Calculated properties

DFT-PBEsol predicts that CuAgSn$_6$ [R$\bar{3}$, #148] has a density of states N(E) averaged over approximately E$_F$ ± 0.2 eV of 0.448 states/eV per atom, an isotropic shear modulus μ (Hill approximation) of 14.81 GPa, a modulus of elasticity (Hill average) of 41.18 GPa, an elastic modulus C$_{11}$ of 90.26 GPa, an elastic modulus C$_{12}$ of 59.83 GPa and an elastic modulus C$_{13}$ of 52.74 GPa. DFT-PBEsol gives HfTiRuFe [P4mm] (remark: doubtful) a Fermi-surface average of v$_F$ of 2.901 10⁵ m/s. DFT-PBEsol predicts that Hf$_3$W [Immm, #71] (using the Ta$_3$W cell parameters) has a bulk modulus B of 213 GPa. OFR2 gives MgTaO$_2$ [C2/m, #12] a calculated band gap of 0.0 eV. r2SCAN+rVV10 gives LaOs2Zn2C [P4/mmm] a volume of 16 Å³/atom. RS-DDH gives C$_{16}$H$_{10}$ZnN$_4$O$_2$ [P$\bar{1}$, #2] (uniaxially strained by +2.4% along [100]) a calculated smallest direct gap of 4.681 eV. DFT-HSE06 gives V2GaS4 [I41/amd] (remark: doubtful: it includes the strain energy of another functional's geometry) a ΔH$_f$ of -1.2 eV/atom. PET-OMat-S (machine-learned potential) gives Pt$_6$ZnSb [P4/mmm, #123] a volume of 16 Å³/atom. PET-OMat-S (machine-learned potential) gives PbZnTe$_2$ [P3m1, #156] a ΔH$_f$ of -0.3 eV/atom. rVV10+SOC gives alpha-oxygen (O) ((100) in-plane biaxial strain of -1.5%) a net magnetization of 1.0 Bohr magnetons per atom. WC predicts that YCrO3 [Pnma] (+1.6% uniaxial strain along [100]) (remark: not the ground state) has a largest single-site spin moment (m$_{max}$) of 2.541 Bohr magnetons. Measurements on unstrained YCrO3 (orthorhombic perovskite, Pnma) find an ordered moment of 2.45 μB (for Cr, 12 K, neutron powder diffraction). DFT-PBEsol predicts that Y$_8$AlSb$_3$Te$_4$ [R$\bar{3}$m, #166] has a calculated band gap of 0.0 eV. DFT-r2SCAN predicts that ScAs [Pm-3m] (on the lattice of ScSb) has a density of states N(E) averaged over approximately E$_F$ ± 0.2 eV of 0.618 states/eV per atom. r2SCAN+D3(BJ) predicts that C4H4N2O3 [P-1] has a calculated smallest direct gap of 2.942 eV. PET-OMAD-S (machine-learned potential) gives Mg$_3$Zn$_2$STe$_4$ [R3m, #160] a frequency of the lowest Γ-point optical mode (negative values denote imaginary frequencies) of 24.34 cm^-1. DFT-r2SCAN predicts that Cd$_4$Pd$_2$GaAl [P$\bar{6}$m2, #187] ((0001) in-plane biaxial strain of -1.2%) has a density of states N(E) averaged over approximately E$_F$ ± 0.2 eV of 0.201 states/eV per atom and an average in-plane normal stress (+ tensile, − compressive) of -2.527 GPa. PET-OMat-S (machine-learned potential) gives MgMn$_2$Hg$_2$Te$_5$ [Imm2, #44] a volume of 34 Å³/atom. AK13 gives Ba$_2$Sr$_2$SiGe [P$\bar{4}$m2, #115] (remark: doubtful) an electron effective mass of 1.76 mₑ. PET-OMat-S (machine-learned potential) predicts that Mg$_3$Hg$_2$STe$_4$ [R3m, #160] (uniaxially strained by +2% along [1$\bar{1}$00]) has a volume of 33 Å³/atom. MS-B86bl predicts that MoAu$_5$ [P$\bar{6}$2m, #189] has a net magnetization of 0.2 Bohr magnetons per atom. DFT-HSE06 gives LaAgAsF [P4/nmm, #129] a calculated smallest direct gap of 0.537 eV. MACE-MPA-0 (machine-learned potential) predicts that MnPt5Zn4 [P4/mmm] has a volume of 15 Å³/atom. DFT-HSE06 predicts that BeMgO$_2$ [I$\bar{4}$2d, #122] has a bulk modulus B of 167 GPa. HISS predicts that NbGe2 [I4/mmm] (+0.75% biaxial strain in the (001) plane) has a volume of 16 Å³/atom.